Simulation summary

Mo<sub>2</sub>CrO<sub>6</sub> (P4<sub>2</sub>/mnm) by PBE => ferromagnetic stabilization energy relative to the lowest competing magnetic order -15 meV per magnetic atom
NiSc (Pm-3m) by the RPA on formation and cohesion (on PBEsol's orbitals) => compound formation energy from RPA total energies -0.49 eV/atom [experiment: formation enthalpy -89.3 kJ/mol (give or take 0.024, by direct synthesis calorimetry)]
Hg<sub>2</sub>NI (P6<sub>3</sub>/mmc) by r2SCAN => relative mass taken up as O<sub>2</sub> in the first step 3.0 %
Li3CoF6 (C2/m) by r2SCAN+U (remark: the magnetic order is undecided) => maximum local magnetic moment 3.18 μ_B, magnetization 0.00 T, ferromagnetic stabilization energy relative to the lowest competing magnetic order 0.0 meV per magnetic atom
Cs2AgSb (Cmcm) by PBE => theoretical density 4.69 g/cm³, cohesive energy 2.06 eV/atom
LiK<sub>3</sub>S<sub>2</sub> (R32) by r2SCAN+rVV10 => V/N 30 Å^3/atom
Mn<sub>2</sub>BaO<sub>3</sub> (Immm) by a test of r2SCAN's magnetic order (no splitting calculated) => HSE06 mean altermagnetic band splitting 0.000 eV
Ba2LaSc3O8 (P4mm) by PBE => V/N 15 Å^3/atom
MnLiF<sub>4</sub> (P2/c) by r2SCAN => V/N 11 Å^3/atom
CoTlLiS<sub>2</sub> (Imma) by r2SCAN => V/N 20 Å^3/atom
CmTaO<sub>4</sub> (C2/c) by HSE06 => theoretical minimum direct band gap 5.53 eV
Ag<sub>3</sub>Sb (Pmmn) by PBEsol => theoretical density 9.91 g/cm³, N(E<sub>F</sub>) 0.23 per eV per atom [experiment: Ag3Sb (dyscrasite, Pmm2): density 9.76 g/cm³ (calculated from X-ray cell)]
betaII-lithium cobalt silicate by r2SCAN => V/N 10 Å^3/atom
SnCaF<sub>6</sub> (R-3) by r2SCAN => magnetic moment per atom 0.0 μ_B/atom
potassium hexafluorophosphate (R-3) by r2SCAN0 => magnetic moment per atom 0.0 μ_B/atom
NiCrO<sub>5</sub>P (C2/c) by r2SCAN => V/N 11 Å^3/atom